Task: estimate the HSE06 hybrid DFT result for the TiV5 (100) surface (Cmmm, no. 65) (6.4 Å thin film).
Answer: density of states within about 0.2 eV of the Fermi level 0.994 states/eV per atom

Task: estimate the vdW-DF2 result for the Ti4InSiC2 (11-20) surface (P-6m2, no. 187) (7.7 Å thin film) (remark: doubtful: it includes the strain energy of another functional's geometry).
Answer: surface energy 1.90 J/m²

Task: estimate the vdW-DF3-opt1 result for a nanosheet of titanium ditelluride (P6_3mc, no. 186) (4 layers thick) (remark: doubtful: the result may have an error that comes from the set-up or the analysis).
Answer: work function 5.10 eV
Experiment gives TiTe2 (1T-CdI2 type, P-3m1) a work function of 5.5 eV ((001) face, very-low-energy electron diffraction).

Q: What does r²SCAN+rVV10+SOC give for the Ca2Pd6Sb3 (10-10) surface (P-62m, no. 189) (19.7 Å thin film) (remark: doubtful: it includes the strain energy of another functional's geometry)?
A: The surface energy is 0.89 J/m².

Q: What does mBEEF give for Cu2ZnSnSeTe3 (Cm, no. 8)?
A: The density of states within about 0.4 eV of the Fermi level is 0.133 states/eV per atom.

Task: estimate the DFT-LDA result for Nb substituting for V (next to 1 S and 5 Se) in Mo2V2S5Se3 (Pm) (1 in 4) (remark: doubtful: it includes the strain energy of another functional's geometry).
Answer: substitution energy -0.29 eV

Task: estimate the r2SCAN meta-GGA result for TaZn2Al5 (C2/m, no. 12).
Answer: density of states within about 0.4 eV of the Fermi level 0.342 states/eV per atom

Task: estimate the HSE06 hybrid DFT result for a neutral Mg-on-Cr antisite (11-fold site) in MgCr6P4 (P-6m2, no. 187) (supercell size: 33 atoms) (remark: doubtful: the cells may be in different spin or electronic states, so their differences needn't come from the stated change).
Answer: density of states within about 0.4 eV of the Fermi level 0.270 states/eV per atom, spin polarisation near the Fermi level -44.82 %, net spin moment of the cell 23.98 μB and largest spin moment on one atom 2.375 μB

Task: estimate the GGA-PBEsol result for CaCu2GaGe (Imm2, no. 44).
Answer: density of states within about 0.4 eV of the Fermi level 0.380 states/eV per atom

Task: estimate the r2SCAN meta-GGA result for the (11-20) surface of YScAl2N4 (R3m) (4.7 Å film).
Answer: ionization energy 3.82 eV

Task: estimate the HSE06 hybrid DFT result for Mg2SeTe (R3m, no. 160).
Answer: volume 29.9 Å³ per atom

Task: estimate the HISS result for the HfAu5 (010) surface (Cmmm, no. 65) (12.0 Å thin film).
Answer: calculated band gap 0.00 eV

Task: estimate the HSE06 hybrid DFT result for a neutral vacant Cs site (3-fold site) in Cs2AuCdO (P-1, no. 2) (30-atom supercell, referenced to the pure elements) (remark: doubtful: it includes the strain energy of another functional's geometry).
Answer: formation energy 1.06 eV

Task: estimate the r2SCAN meta-GGA result for Cs3KHf4Te8 (R3m, no. 160).
Answer: calculated band gap 0.00 eV

Q: What does HSE06 hybrid DFT give for AuAgF6 (P312, no. 149)?
A: The calculated widest gap near the Fermi level is 1.467 eV and the calculated gap between filled and empty levels is 1.467 eV.

Task: estimate the r2SCAN meta-GGA result for CaNiSb2 (P4/nmm, no. 129).
Answer: volume 23.4 Å³ per atom

Q: What does r²SCAN+rVV10 give for a Sb atom occupying a Se lattice site (site 1 of 5) in Ge8SSe7 (Cm, no. 8) (1/14 substitution)?
A: The substitution energy is 1.70 eV.

Task: estimate the HSE06 hybrid DFT result for the BeZnSe2 (010) surface (Pmc2_1, no. 26) (13.2 Å thin film).
Answer: calculated band gap 3.40 eV

Task: estimate the r2SCAN meta-GGA result for the L10 AuCu (101) surface (P4/mmm, no. 123) (11.1 Å thin film).
Answer: mean distance to the nearest neighbour 2.667 Å, distance between the film's outermost nuclei 8.998 Å and shortest distance between two atoms 2.647 Å

Task: estimate the PET-OMat-S (machine-learned potential) result for an Al atom occupying a Mn lattice site in Heusler Co2MnGa (Fm-3m, no. 225) (1/8 substitution).
Answer: substitution energy -0.65 eV

Q: What does r²SCAN+rVV10 give for an Y atom occupying a Mn lattice site in full-Heusler MnCo2Ge (1/8 substitution)?
A: The density of states within about 0.4 eV of the Fermi level is 0.378 states/eV per atom, the spin polarisation near the Fermi level is 54.77 %, the net spin moment of the cell is 36.17 μB and the largest spin moment on one atom is 3.355 μB.

Q: What does HISS give for a Sn atom occupying a Bi lattice site in CoBiAsO5 (P-1, no. 2) (1/4 substitution) (remark: doubtful)?
A: The calculated widest gap near the Fermi level is 2.179 eV.

Task: estimate the DFT-LDA result for the nickel monoaluminide (11-20) surface (P3m1, no. 156) (4.1 Å thin film) (remark: doubtful: it includes the strain energy of another functional's geometry).
Answer: surface energy 2.02 J/m²

Q: What does r²SCAN+D3(BJ) give for a neutral Ga vacancy (site 1 of 8) in Ga8Se3S5 (P1) (32-atom cell)?
A: The mean outward shift of the defect site's first shell of neighbours is 0.027 Å and the largest shift of a host atom is 0.722 Å.